DFT results

cubic perovskite MoBaO$_3$ (-1% uniaxial strain parallel to [111]) was studied in PBEsol (remark: without LO-TO splitting), where its highest zone-center phonon equals 569 cm⁻¹.
Within PET-OMAD-S (machine-learned potential), Ag$_2$Al [I4/mmm] (remark: without LO-TO splitting) is found to have a highest zone-center phonon of 214 cm⁻¹.
Within BEEF-vdW, Al$_2$CoRh [Fm$\bar{3}$m] (remark: without LO-TO splitting) is found to have a highest zone-center phonon of 337 cm⁻¹.
Within PET-OMAD-S+D3(BJ) (machine-learned potential), Mg$_3$Zn$_2$Te$_5$ [I$\bar{4}$m2] (remark: without LO-TO splitting) is found to have a highest zone-center phonon of 308 cm⁻¹.
KCsSb$_2$SSe$_3$ [P1] (-1.5% biaxial strain parallel to (001)) was studied in PBEsol (remark: without LO-TO splitting), where its highest zone-center phonon equals 317 cm⁻¹.
Ga$_6$P$_2$As$_3$Sb [P$\bar{4}$m2] (biaxially strained by +3% in the (001) plane, cell otherwise fixed) was studied in SevenNet-0 (machine-learned potential) (remark: without LO-TO splitting), where its highest zone-center phonon equals 307 cm⁻¹.
Within PET-OMat-S (machine-learned potential), PdFe [I4$_1$/amd] (-0.5% biaxial strain parallel to (001)) (remark: without LO-TO splitting) is found to have a highest zone-center phonon of 218 cm⁻¹.
Within CHGNet 0.3.0 (machine-learned potential), FeSi [Pm$\bar{3}$m] (+1% biaxial strain parallel to (110)) (remark: without LO-TO splitting) is found to have a highest zone-center phonon of 88 cm⁻¹. Measurements on unstrained FeSi (cubic B20, P213) find a highest zone-centre phonon of 436 cm⁻¹ (Raman scattering).
Within GFN1-xTB (tight binding), Pd7Li [Fm-3m] (remark: without LO-TO splitting) is found to have a highest zone-center phonon of 254 cm⁻¹.
FeC$_2$N$_2$S$_2$ [C2/m] (-0.75% uniaxial strain parallel to [100]) was studied in rVV10 (remark: not the ground state; without LO-TO splitting), where its highest zone-center phonon equals 2050 cm⁻¹.
Within r²SCAN, NiLaO$_3$ [Imma] (shear strain of +2.25% between the [010] and [001] directions) (remark: without LO-TO splitting) is found to have a highest zone-center phonon of 606 cm⁻¹.
Al$_2$YLa [Amm2] was studied in PBEsol (remark: without LO-TO splitting), where its highest zone-center phonon equals 328 cm⁻¹.